Computed values

Q: What does HSE06+BSE give for ordered Ba0.5Sr0.5CO3 (space group P2_1/m)?
A: The binding energy of the lowest zero-momentum exciton is 2.381 eV and the n_BSE(589 nm) is 1.730.

Q: What does HSE06+BSE give for LaYGeMoO8 (space group I-4) (remark: doubtful)?
A: The binding energy of the lowest zero-momentum exciton is 1.044 eV and the n_BSE(589 nm) is 2.120.

Task: estimate the HSE06+BSE result for HfTiO4 (space group P-421m).
Answer: binding energy of the lowest zero-momentum exciton 0.649 eV and n_BSE(589 nm) 2.374
When HfTiO4 (orthorhombic, Pbcn) is measured, the refractive index is 2.08 (film, at 550 nm, as deposited, XPS Hf:Ti 0.48:0.52).

Q: What does HSE06+BSE give for ScNbO4 (space group Cmc21) (+2.4% biaxial strain in the (001) plane, other dimensions held)?
A: The binding energy of the lowest zero-momentum exciton is 0.578 eV and the n_BSE(589 nm) is 2.277.

Q: What does G0W0+BSE give for elpasolite Cs2KCuF6 ((111) in-plane biaxial strain of -0.8%)?
A: The binding energy of the lowest zero-momentum exciton is 4.910 eV and the lowest bright exciton energy is 4.721 eV.

Task: estimate the HSE06+BSE result for NaSc2BiO6 (space group R3).
Answer: binding energy of the lowest zero-momentum exciton 0.912 eV, lowest bright exciton energy 3.062 eV and n_BSE(589 nm) 2.228

Q: What does HSE06+BSE give for Ga2TiO5 (space group Cmcm)?
A: The binding energy of the lowest zero-momentum exciton is 0.562 eV and the n_BSE(589 nm) is 2.154.

Q: What does HSE06+BSE give for tantalum(V) oxide (space group Cmmm) ((100) in-plane biaxial strain of +3.6%)?
A: The binding energy of the lowest zero-momentum exciton is 0.500 eV, the lowest bright exciton energy is 3.601 eV and the n_BSE(589 nm) is 2.399.
In experiments on unstrained Ta2O5 (phase not stated), the refractive index is 2.24 (single crystal, at 514.5 nm).

Task: estimate the HSE06+BSE result for TaSbO5 (space group P4/nmm).
Answer: binding energy of the lowest zero-momentum exciton 0.553 eV and n_BSE(589 nm) 2.128

Q: What does HSE06+BSE give for AcGaF6 (space group R-3m) (at 8 GPa)?
A: The binding energy of the lowest zero-momentum exciton is 1.221 eV and the n_BSE(589 nm) is 1.647.

Task: estimate the HSE06+BSE result for AgTlGeF6 (space group P312) ((0001) in-plane biaxial strain of -3%).
Answer: binding energy of the lowest zero-momentum exciton 2.208 eV and n_BSE(589 nm) 1.655

Task: estimate the HSE06+BSE result for ZrSnO4 (space group I-4m2) ((001) in-plane biaxial strain of +2.4%).
Answer: binding energy of the lowest zero-momentum exciton 0.437 eV, lowest bright exciton energy 4.582 eV and n_BSE(589 nm) 2.100

Task: estimate the G0W0+BSE result for CsAgSnCl6 (space group P312) (strained +4.5% in shear between [11-20] and [1-100]).
Answer: binding energy of the lowest zero-momentum exciton 1.524 eV and n_BSE(589 nm) 1.664

Task: estimate the G0W0+BSE result for SrSb2SnO6 (space group R3) (under uniaxial strain of +4.5% in the [0001] direction).
Answer: binding energy of the lowest zero-momentum exciton 0.662 eV, lowest bright exciton energy 4.175 eV and n_BSE(589 nm) 2.088

Task: estimate the G0W0+BSE result for LaAuSO2 (space group P2_1) ((001) in-plane biaxial strain of -2.4%) (remark: doubtful).
Answer: binding energy of the lowest zero-momentum exciton 0.816 eV

Q: What does HSE06+BSE give for RbLiS (space group F-43m)?
A: The binding energy of the lowest zero-momentum exciton is 0.607 eV, the lowest bright exciton energy is 2.885 eV and the n_BSE(589 nm) is 2.339.

Q: What does HSE06+BSE give for calcium fluoride (space group Fm-3m)?
A: The binding energy of the lowest zero-momentum exciton is 1.395 eV and the n_BSE(589 nm) is 1.504.
In experiments on CaF2 (Fm-3m), the exciton binding energy is 1 eV (single crystal, from exciton peak to conduction band bottom, spectra accuracy about 0.6 eV, X-ray emission/quantum yield spectra) and the refractive index is 1.44 (fluorite, mean visible light, rounded).

Task: estimate the HSE06+BSE result for orthorhombic perovskite bismuth indate (space group Pna2_1).
Answer: binding energy of the lowest zero-momentum exciton 0.412 eV, lowest bright exciton energy 3.928 eV and n_BSE(589 nm) 2.572

Q: What does HSE06+BSE give for palmierite-type barium orthovanadate?
A: The binding energy of the lowest zero-momentum exciton is 1.961 eV and the n_BSE(589 nm) is 2.000.

Q: What does HSE06+BSE give for InNbO4 (space group P2/c) (at 4 GPa)?
A: The binding energy of the lowest zero-momentum exciton is 0.545 eV, the lowest bright exciton energy is 4.602 eV and the n_BSE(589 nm) is 2.296.

Q: What does HSE06+BSE give for Tl2HfCl2Br4 (space group C2/m)?
A: The binding energy of the lowest zero-momentum exciton is 0.957 eV, the lowest bright exciton energy is 3.401 eV and the n_BSE(589 nm) is 2.269.

Q: What does HSE06+BSE give for caesium hexafluorosilicate (space group Fm-3m)?
A: The binding energy of the lowest zero-momentum exciton is 1.690 eV and the n_BSE(589 nm) is 1.470.
In experiments on Cs2SiF6 (Fm-3m), the refractive index is 1.39 (at 589.3 nm).

Q: What does HSE06+BSE give for Na2HOCl (space group P2_1/m)?
A: The binding energy of the lowest zero-momentum exciton is 1.062 eV, the lowest bright exciton energy is 4.595 eV and the n_BSE(589 nm) is 1.659.

Task: estimate the HSE06+BSE result for lithium azide (space group C2/m).
Answer: binding energy of the lowest zero-momentum exciton 2.729 eV